Task: estimate the EAM (force field) result for tetragonal Cu₃NiPt₂Pd₂ (space group P4mm, no. 99) (1 + 1 superlattice).
Answer: Voigt–Reuss–Hill shear modulus 50.92 GPa, E_VRH 138.5 GPa, highest Γ-point phonon frequency of the simulation cell 244.9 cm⁻¹, Voigt-Reuss-Hill Poisson ratio ν_VRH 0.360, speed of sound (longitudinal, polycrystalline) 4.130 km s⁻¹ and transverse elastic wave velocity in the polycrystal 1.933 km s⁻¹

Task: estimate the hybrid DFT (HSE06) result for TiWMoCo (space group Imm2).
Answer: V/N 15 Å³ per atom

Q: What does rSCAN give for trigonal MgCaSrH₆ (space group P3̄m1, no. 164) (2 + 2 superlattice)?
A: The me* is 0.49 mₑ.

Q: What does DFT (LDA) give for a two-dimensional (2D) nanosheet of FeCl₂ (two layers, parallel, Cl over a deeper Cl)?
A: The WF is 5.7 eV.

Task: estimate the DFT (r2SCAN) result for trigonal Ta₂Zr₂SeSTe₆ (space group P3m1, no. 156) (1 + 1 superlattice).
Answer: electronic density of states near the Fermi level (within about 0.4 eV) 0.417 states/eV per atom

Task: estimate the DFT (r2SCAN) result for orthorhombic Ni₂MnHf₂ (space group Immm, no. 71).
Answer: electronic density of states near the Fermi level (within about 0.4 eV) 0.818 states/eV per atom, electron spin polarization in an energy window around EF -12.61 % and largest single-site spin moment (m_max) 3.544 μB

Q: What does DFT (r2SCAN) give for tetragonal Bi₂CoY (space group P4/nmm, no. 129)?
A: The magnetic moment is 0.3 μB per atom.

Q: What does DFT (PBEsol) give for chalcopyrite AlCuSe₂?
A: The V/N is 21 Å³ per atom.
In the lab, it shows a volume of 21.54 Å³/atom (diffraction).

Q: What does hybrid DFT (HSE06) give for orthorhombic Cu₂LaCaGe₄ (space group Amm2, no. 38)?
A: The theoretical VBM–CBM gap is 0.0 eV.

Task: estimate the r2SCAN+rVV10 result for tetragonal Ni₂B (space group I4/mcm, no. 140).
Answer: electronic density of states near the Fermi level (within about 0.4 eV) 0.613 states/eV per atom

Q: What does PET-MAD-S 1.6 (machine-learned potential) give for tetragonal BiTa₂Zr₄Sb (space group P4/mmm, no. 123) (1 + 1 superlattice)?
A: The Voigt–Reuss–Hill shear modulus is 48.42 GPa, the E_VRH is 126.1 GPa, the second-order elastic constant C11 is 172.1 GPa, the second-order elastic constant C12 is 83.45 GPa, the second-order elastic constant C13 is 75.14 GPa and the second-order elastic constant C33 is 150.6 GPa.

Task: estimate the AM05 result for hexagonal Cr₃Ge (space group P6₃/mmc, no. 194) (remark: doubtful: it includes the strain energy of another functional's geometry).
Answer: enthalpy of formation 0.0 eV/atom